Compound  Symmetry  Case  Method  Remark  Result  experiment
K3SbBi2O9  P4/mmm, no. 123  -  PET-OMat-S (machine-learned potential)  -  volume per atom 15 A^3/atom  -
NiS (nickel monosulfide)  P42/mmc, no. 131  -  DFT (PBE)  -  density 4.708 g/cm^3; mean NN distance 2.203 Å; cell parameter a 3.333 Å; c 5.764 Å; average distance from the Ni site to its 4 nearest neighbors 2.203 Å  NiS (phase not stated): density 5500 kg/m³
Ca2MnOsO6  I4/m  -  r2SCAN meta-GGA  -  maximum local spin moment 4.070 Bohr magnetons  -
CaIn2SiGe  I4mm, no. 107  -  SevenNet-0 (machine-learned potential)  -  elastic constant C11 44.40 GPa; elastic constant C12 41.92 GPa; elastic constant C13 41.47 GPa; elastic constant C33 68.73 GPa; elastic constant C44 -21.99 GPa  -
KTlBr2  P-3m1, no. 164  -  DFT (PBEsol)  -  cell parameter a 4.533 Å; c 7.953 Å; density 4.731 g/cm^3; mean NN distance 3.280 Å  -
Zn3SSeTe  P3m1, no. 156  -  Stillinger-Weber (force field)  -  volume per atom 24 A^3/atom  -
AuAgI2  R3m  -  PET-OMat-S (machine-learned potential)  -  bulk modulus 31 GPa  -
Co3O4  Fd-3m  +5.4% shear strain between [001] and [110]  DFT (PBE)  -  computed E_gap 0.2 eV  -
CdSnSe2  P-6m2  at 1.5 GPa  r2SCAN+rVV10  -  relative volume variation -6.573 %  -
smithsonite (ZnCO3)  R-3c  +1.6% biaxial strain in the (0001) plane  r2SCAN meta-GGA  without LO-TO splitting  ω_max(Γ) 1401 cm-1  unstrained ZnCO3 (R-3c): highest zone-centre phonon 1408 cm⁻¹ (powder, Raman)
W2TiVO8  Pmmm  -1.5% biaxial strain in the (001) plane  DFT (PBE)  doubtful  volume per atom 11 A^3/atom  -
MAX-phase Cr2CGe  -  -  r2SCAN meta-GGA  -  formation energy from the elements 0.1 eV/atom  -
In2SeS  P-6m2  -  PBE+D3(BJ)  -  bulk modulus 28 GPa  -
SrHfCu8Ge2  Cmmm  -  DFT (PBEsol)  -  cell parameter a 4.939 Å; cell length b 8.656 Å; c 8.195 Å; density 8.719 g/cm^3; mean NN distance 2.536 Å; shortest Sr–neighbor distance in the first coordination shell 2.862 Å  -
CdMnSeTe  R3m, no. 160  -  DFT-LDA  not the ground state; doubtful: it includes the strain energy of another functional's geometry  formation energy from the elements -0.1 eV/atom  -
ZrSnSe4  P-3m1, no. 164  (0001) biaxial strain, ε = +2%  PBE+D3(BJ)  -  strain energy Es 7.305 meV per atom; mean biaxial stress (tension positive) 2.403 GPa  -
Ba2AgAuAs2  P-6m2, no. 187  -  DFT (PBE)  -  computed E_gap 0.0 eV  -
DyY  P-6m2  +2.4% uniaxial strain along [0001], other dimensions held  PET-OMat-S (machine-learned potential)  -  strain energy Es 3.555 meV per atom; uniaxial stress (tension positive) 1.468 GPa  -
wurtzite mercuric telluride  -  -  DFT-LDA  doubtful  elastic constant C44 11.79 GPa; Poisson's ratio (Voigt–Reuss–Hill average) 0.367; speed of sound (longitudinal, polycrystalline) 2.828 km/s; polycrystalline transverse sound velocity 1.298 km/s; ΘD (elastic) 134.9 K  HgTe (F-43m): Poisson's ratio 0.344 (isotropic average of measured elastic constants), longitudinal speed of sound 2.76 km/s (298 K), Debye temperature 141 K (from elastic constants, from ultrasonic elastic constants)
MoSiC2  P-4m2  -  r2SCAN meta-GGA  -  formation energy from the elements 0.4 eV/atom  -
scheelite-type silver perrhenate  -  (100) biaxial strain, ε = +3.6%  DFT (PBEsol)  doubtful  reciprocal of the direction-averaged inverse hole effective mass 2.208 m_0  -
AuO2 (gold dioxide)  Cmcm, no. 63  (001) biaxial strain, ε = +3%  PBE+D3(BJ)  -  computed E_gap 0.0 eV  -
B3N2Sb  P31m, no. 157  -  rev-vdW-DF2  -  bulk modulus 39 GPa  -
Zn2SeTe  Pm, no. 6  -  DFT (PBE)  doubtful: it includes the strain energy of another functional's geometry  formation energy from the elements -0.5 eV/atom  -
SrAl2ZrO6  Imm2, no. 44  (001) biaxial strain, ε = +0.8%  DFT (PBE)  doubtful  reciprocal of the direction-averaged inverse hole effective mass 1.287 m_0  -
Al2SeS  Pmn21, no. 31  -  LAK  -  volume per atom 25 A^3/atom  -
WGeSi  I4mm, no. 107  under +3.38% shear between [100] and [001]  DFT (PBE)  -  DOS near EF (about ±0.2 eV) 0.187 states/eV per atom; average vF 4.764 10⁵ m/s; strain energy Es 8.832 meV per atom; shear component of the stress tensor 5.695 GPa  -
TaNb3As2P2  Cm, no. 8  (001) biaxial strain, ε = -0.5%  MACE-MPA-0 (machine-learned potential)  -  strain energy Es 0.888 meV per atom; mean biaxial stress (tension positive) -1.750 GPa  -
TiNb2TaO8  Pm, no. 6  (010) biaxial strain, ε = +2.4%  DFT (PBE)  doubtful  maximum local spin moment 0.095 Bohr magnetons; strain energy Es 12.26 meV per atom  -
rock-salt hafnium mononitride  Fm-3m, no. 225  -  r2SCAN+SOC  -  DOS near EF (about ±0.2 eV) 0.295 states/eV per atom; average vF 10.95 10⁵ m/s; Hill-averaged shear modulus GH 165.2 GPa; VRH-averaged elastic modulus E 415.1 GPa; elastic constant C11 613.6 GPa; elastic constant C12 118.7 GPa  shear modulus 202 GPa (cubic), Young's modulus 498 GPa (rock salt, orientation average from single-crystal elastic constants), C11 679 GPa (295 K, neutron scattering), C12 119 GPa (rock salt)
Ta3Sb  Pm-3n, no. 223  -  SevenNet-l3i5 (machine-learned potential)  -  volume per atom 19 A^3/atom  volume 18.24 Å³/atom (diffraction)
A-lanthana  -  -  DFT-LDA  doubtful  reciprocal of the direction-averaged inverse hole effective mass 1.573 m_0  -